CuS2Ti (space group R3m) by DFT (PBEsol) → computed band gap 0.0 eV
As2Ga2MgS2Se2 (space group P-3m1) by optB86b-vdW → computed band gap 0.5 eV
CsV3O6(SeO3)(TeO3) (space group P63), start: r²SCAN by GW (G₀W₀@r2SCAN) → computed band gap 4.4 eV
cubic antiperovskite AsCa3N by hybrid DFT (HSE06) → computed band gap 1.5 eV
Na2O6TiW (space group R3) by hybrid DFT (HSE06) → computed band gap 3.8 eV
HgO2Sr (space group R-3m) by G0W0 with spin-orbit coupling → computed band gap 4.6 eV
BeO4Rb2Ti (space group Cm) by r2SCAN+rVV10 → computed band gap 5.0 eV
NaBePdBr5 (space group Pm) by hybrid DFT (HSE06) → computed band gap 2.1 eV
disodium tellurate (space group P2/c) by hybrid DFT (HSE06) → computed band gap 3.9 eV
GeHgLi2Te4 (space group I-42m) by hybrid DFT (HSE06) → computed band gap 0.0 eV
AsNaS2 (space group Pm) by hybrid DFT (HSE06) → computed band gap 0.8 eV [experiment: AsNaS2 (P21/c): band gap = 2.23 eV]
LiHgSbS3 (space group Cc) by r2SCAN+rVV10 → computed band gap 1.7 eV